DFT results

According to rSCAN, monoclinic Pt8Ge3Si5 (space group Pm, monoclinic) (+1% biaxial strain in the (001) plane) has a density of electronic states g(E) within roughly 0.4 eV on either side of the Fermi level of 0.251 states/eV per atom.
At the GGA-PBEsol level, Tl3SbS3 (space group R3m) shows a theoretical E_g^dir of 1.157 eV.
At the GGA-PBE level, monoclinic Lu2TaNbO8 (space group P2, monoclinic) (-1.5% uniaxial strain along [100]) shows a hole effective mass m_h* harmonically averaged over directions of 2.016 m_0, an E_strain of 2.047 meV atom⁻¹ and a σ (uniaxial, tension positive) of -3.425 GPa.
At the PBE0 level, monoclinic PbCd5S2Se4 (space group Cm, monoclinic) (-1.5% uniaxial strain along [010]) shows a theoretical E_g^dir of 2.839 eV.
At the GGA-PBEsol level, hexagonal PbHfSi3O9 (space group P-6c2, hexagonal) shows a ΔE_f of -2.82 eV atom⁻¹.
According to PET-OMat-S (machine-learned potential), rock-salt lead sulfide (+1.5% uniaxial strain along [001], other dimensions held) has an E_strain of 2.084 meV atom⁻¹ and a σ (uniaxial, tension positive) of 1.603 GPa.
According to rigid-ion Morse (force field), rutile GeO2 (space group P42/mnm) (+1% uniaxial strain along [100]) has an E_strain of 0.970 meV atom⁻¹ and a σ (uniaxial, tension positive) of 3.302 GPa.
According to GGA-PBE, monoclinic Sr2InTaN4 (space group C2/m, monoclinic) has a volume per atom of 14.5 Å^3/atom.
According to GGA-PBE, HfSiC2 (space group R3m) has a theoretical bandgap of 1.26 eV.
According to GGA-PBE, trigonal Ag3Bi2SbS6 (space group P-3m1, trigonal) has a ΔE_f of -0.21 eV atom⁻¹.
According to GGA-PBE, hexagonal NaSnP (space group P6_3mc, hexagonal) (+2% biaxial strain in the (10-10) plane) (remark: doubtful) has a hole effective mass m_h* harmonically averaged over directions of 0.481 m_0.
At the HSEsol level, rhombohedral Bi2AlFeO6 (space group R3, rhombohedral) (+1.5% uniaxial strain along [0001]) (remark: not the ground state) shows a theoretical bandgap of 3.19 eV.
According to SevenNet-0 (machine-learned potential), CdZn2Al2O6 (space group R3m) has a modulus of rigidity (Hill average) of 38.48 GPa, a polycrystalline Young's modulus (Hill) of 106.3 GPa, a c11 of 191.1 GPa, a c12 of 128.7 GPa, a c13 of 107.7 GPa and a c33 of 283.5 GPa.
According to GGA-PBEsol, tetragonal Li2PbGeS4 (space group I-4, tetragonal) (-1% biaxial strain in the (001) plane) has an electron effective mass m* of 0.89 m_0.
At the rigid-ion Morse (force field) level, SnSiO4 (space group Cmmm) (on the lattice of GeSiO4) shows a bulk modulus K of 443 GPa.
As measured, unstrained YAlO3 (P63/mmc) has a volume of 12.34 Å³/atom (diffraction). At the GGA-PBEsol level, YAlO3 (space group R-3c) (-2.4% uniaxial strain along [0001]) shows a volume per atom of 9.9 Å^3/atom.
According to MACE-MPA-0 (machine-learned potential), rhombohedral BiRuO3 (space group R3c, rhombohedral) has a lowest optical-branch frequency at the BZ center (negative for an imaginary mode) of 89.63 cm⁻¹.
According to GGA-PBE, orthorhombic PbSi3Ge4 (space group Amm2, orthorhombic) has a bulk modulus K of 55 GPa.
According to GGA-PBE, Zr5Te2Se2 (space group C2/m) (+1% biaxial strain in the (100) plane) has a volume per atom of 24.0 Å^3/atom.
According to PBE+U, rhombohedral CaFe2B2O7 (space group R-3c, rhombohedral) has a ΔE_f of -2.52 eV atom⁻¹.
According to rev-vdW-DF2, NbMoSe4 (space group P-6m2) (-0.75% biaxial strain in the (0001) plane) has a lattice constant a of 3.351 Å, a unit cell dimension c of 12.97 Å, a calculated density of 6.645 g/cm^3, an avg. NN distance r_NN of 2.567 Å, a distance from niobium to the closest atom in its first coordination shell of 2.587 Å and a largest Nb–ligand distance in the first coordination shell of 2.587 Å.
At the GGA-PBEsol level, trigonal In2PAs (space group P3m1, trigonal) (remark: without LO-TO splitting) shows an ω_max(Γ) of 319 cm⁻¹.
Experimentally, unstrained Ag (P63/mmc) has a volume of 17.81 Å³/atom (diffraction). At the SCC-DFTB (tight binding) level, hcp Ag (space group P63/mmc) (+0.75% biaxial strain in the (0001) plane) shows a volume per atom of 19.4 Å^3/atom.
When GaN (P63mc) is measured, the shear modulus is 123 GPa (isotropic average of measured elastic constants), the Young's modulus is 294 GPa, the C11 is 373 GPa (wurtzite, 300 K), the C12 is 145 GPa (single crystal, 300 K), the C13 is 106 GPa (wurtzite) and the C33 is 398 GPa (single crystal, 300 K). According to GFN1-xTB (tight binding), wurtzite gallium nitride (space group P6_3mc, hexagonal) has a modulus of rigidity (Hill average) of 52.92 GPa, a polycrystalline Young's modulus (Hill) of 134.5 GPa, a c11 of 175.7 GPa, a c12 of 64.49 GPa, a c13 of 49.41 GPa and a c33 of 201.1 GPa.
According to SevenNet-0+D3(BJ) (machine-learned potential), CdSnO2 (space group P4mm) (at 1 GPa) has a volume per atom of 15.3 Å^3/atom.
According to r2SCAN+rVV10, rhombohedral Cd2SeTe (space group R3m, rhombohedral) (+2% biaxial strain in the (0001) plane) has a lowest optical-branch frequency at the BZ center (negative for an imaginary mode) of 29.82 cm⁻¹.
At the HSE06 hybrid DFT level, a two-dimensional (2D) nanosheet of WSeTe (+0.5% biaxial strain in its plane) (remark: doubtful) shows an electron affinity (EA) of 3.72 eV.
As measured, LiI (Fm-3m) at ambient pressure has an electronic permittivity of 3.8 and a refractive index of 1.955 (at 589 nm, 298 K). At the GGA-PBE level, cubic lithium iodide (at 4 GPa) shows a mean electronic dielectric constant ε_∞ of 4.557, a directionally averaged long-wavelength refractive index of 2.135 and an extraordinary minus ordinary refractive index of 0.000.
At the rev-vdW-DF2 level, orthorhombic SnGeTe2 (space group Pmc2_1, orthorhombic) shows a volume per atom of 30.0 Å^3/atom.
In the lab, unstrained BaFe2Al9 (P6/mmm) shows a density of 3.64 g/cm³ (single crystal, measured density). In the lab, unstrained BaFe2Al9 (P6/mmm) shows a = 8.013, c = 3.934 Å (single crystal, 295 K, single-crystal XRD). At the GGA-PBE level, hexagonal BaFe2Al9 (space group P6/mmm, hexagonal) (-0.5% biaxial strain in the (0001) plane) shows a lattice constant a of 7.964 Å, a unit cell dimension c of 3.955 Å, a calculated density of 3.759 g/cm^3, an avg. NN distance r_NN of 2.533 Å, a distance from iron to the closest atom in its first coordination shell of 2.299 Å and a largest Fe–ligand distance in the first coordination shell of 2.553 Å.
At the PBE+D3(BJ) level, HfPtS4 (space group P2/m) (+1% biaxial strain in the (100) plane) shows a largest S–ligand distance in the first coordination shell of 2.549 Å and a strain perpendicular to the (100) plane of -0.885 %.
According to GGA-PBE, a two-dimensional (2D) nanosheet of germanium monosulfide (-1.2% biaxial strain in its plane) (remark: doubtful: it relaxed to a cell whose proportions differ from the given one's by over 8%) has an electron effective mass m* of 0.26 m_0.